Calculated properties

intermetallic Li3Pd4In4 in Pm, no. 6
functional: r2SCAN+rVV10
volume: 17.3 Å³ per atom

cesium manganese sulfide (Cs2Mn3S4) in Ibam, no. 72
functional: r2SCAN+rVV10
energy of formation: -1.34 eV per atom

CrGeP2 in I-42d, no. 122
functional: GGA-PBE
calculated band gap: 0.00 eV

intermetallic Sc2W15Au3 in P4/mmm, no. 123
functional: GGA-PBE
net moment: 0.00 μB per atom

L10 CoPt in P4/mmm
functional: GGA-PBEsol
energy of formation: -0.07 eV per atom

Y2S3 in Pnma
functional: HSE
energy of formation: -2.32 eV per atom
experiment: Y2S3 (P21/m): formation enthalpy = -1180 kJ/mol (298 K)

Ca3EuO4 in Pm-3m
functional: r²SCAN
largest atomic moment: 6.57 μB
magnetisation: 0.70 T
size of the spin polarisation at Fermi level: 86 %
lead of parallel spins over the best other order: 15 meV per magnetic atom

nickel cobalt iron oxide (NiCoFeO4) in Imma, no. 74
functional: HSE
energy of formation: -1.52 eV per atom

Na4Cu2S3 in Cm
functional: HSE
calculated least direct gap: 2.78 eV

RbF in Pm-3m
functional: r²SCAN
bulk modulus: 37 GPa
experiment: RbF (NaCl structure, Fm-3m): bulk modulus = 26.68 GPa (ultrasonic)

rhodium cadmium germanide (Rh2CdGe) in I4/mmm, no. 139
functional: r²SCAN
net moment: 0.00 μB per atom

rubidium lead bromide (RbPbBr3) in Pnma, no. 62
functional: r2SCAN+rVV10
density: 5.11 g/cm³
cohesive energy: 3.13 eV/atom

K3BO3 in P63/m
functional: GGA-PBE
energy of formation: -1.91 eV per atom

sodium iron phosphide (Na2FeP) in P4/nmm, no. 129
functional: r²SCAN
bulk modulus: 23 GPa

Li3Mn3GeAs2 in P-62m, no. 189
functional: r²SCAN
density: 4.55 g/cm³
cohesive energy: 3.17 eV/atom
states at Fermi level: 0.26 per eV per atom

Hg5O4I2 in C2/m, no. 12
functional: r2SCAN+D4
density: 7.91 g/cm³
energy above competing phases: 94 meV/atom

strontium chromium arsenide (SrCr2As2) in I4/mmm, no. 139
functional: r²SCAN
net moment: 0.00 μB per atom

LuMo3B8 in P6/mmm
functional: r²SCAN
bulk modulus: 276 GPa

TaNbN in Pmn21
functional: GGA-PBEsol
density: 12.14 g/cm³
states at Fermi level: 0.44 per eV per atom

intermetallic Ca2HgSn in Fm-3m, no. 225
functional: r²SCAN
volume: 27.9 Å³ per atom

Na2Be2Si3O9 in Pnma
functional: r²SCAN
electronic permittivity by r2SCAN: 2.37

CsBaBi in F-43m
functional: r2SCAN+rVV10
energy of formation: -0.77 eV per atom

rubidium neodymium sulfide (RbNdS2) in R-3m, no. 166
functional: GGA-PBE
remark: 4f levels left out
calculated band gap: 2.26 eV

barium aluminum selenide (BaAl2Se4) in I422, no. 97
functional: HSE
calculated band gap: 4.14 eV

C54 TiSi2 in Fddd
functional: GGA-PBE
bulk modulus: 142 GPa
experiment: bulk modulus = 148.9 GPa (single crystal, Hill average of Nakamura's measured elastic constants)

Cu2SiS3 in Cmc21
functional: r2SCANh
calculated least direct gap: 2.50 eV
density: 3.97 g/cm³
energy above competing phases: -13 meV/atom
experiment: density = 3.81 g/cm³ (high-temperature form); Cu2SiS3 (Cc): band gap = 2.56 eV (powder)

AgHgSI in Pmma, no. 51
functional: GGA-PBE
net moment: 0.00 μB per atom

BPO4 in C2221
functional: PBE0
calculated band gap: 9.69 eV

LaLu2BiO6 in Pmc21, no spin
functional: GGA-PBE
density: 8.86 g/cm³
cohesive energy: 6.28 eV/atom

Cu11O6 in P-3m1
functional: r²SCAN
volume: 12.9 Å³ per atom

scandium copper beryllium phosphide (ScCuBeP2) in P3m1, no. 156
functional: r²SCAN
bulk modulus: 113 GPa

rubidium bromide (RbBr3) in P6222, no. 180
functional: r²SCAN
calculated least direct gap: 1.92 eV